formula  symmetry  case  method  remark  cell volume per atom [Å^3/atom]  measured
ordered Sr₀.₂₅Ca₁.₇₅Ni  P1, No. 1  -  DFT (PBEsol)  -  28  -
U2Hf  P6/mmm  -  LAK  -  21  -
Sn₅Se₆  R3̄m, No. 166  -  rev-vdW-DF2  -  27  -
Sr₂ZrBiO₆  P2₁/c, No. 14  +1.5% uniaxial strain along [010]  MACE-MPA-0 (machine-learned potential)  -  15  -
langasite-type La₃Ga₅SnO₁₄  -  -1% biaxial strain in the (0001) plane  HSE06 hybrid DFT  -  13  unstrained La3Ga5SnO14 (P321): volume = 13.19 Å³/atom (diffraction)
Dy₂CuGa  P4/mmm, No. 123  -1.5% uniaxial strain along [001]  DFT (PBEsol)  not the ground state  21  -
MgHg₂ZnTe₄  P4̄m2, No. 115  -  r2SCAN meta-GGA  -  33  -
hexagonal palladium silicide  -  +1% biaxial strain in the (10-10) plane  PET-OMAD-S (machine-learned potential)  -  14  unstrained Pd2Si (P-62m): volume = 13.94 Å³/atom (diffraction)
Ti₂MoAl  P4/mmm, No. 123  -  r2SCAN meta-GGA  -  16  -
B1 indium nitride  -  -  r2SCAN meta-GGA  -  13  InN (P63mc): volume = 15.39 Å³/atom (diffraction)
Li₈Cu  I4/mmm, No. 139  +1% biaxial strain in the (100) plane  r2SCAN meta-GGA  doubtful  18  -
Ba₂OTe  P4/nmm, No. 129  -1% biaxial strain in the (001) plane  DFT (PBEsol)  -  31  unstrained Ba2OTe (P4/nmm): volume = 31.49 Å³/atom (200 K, diffraction)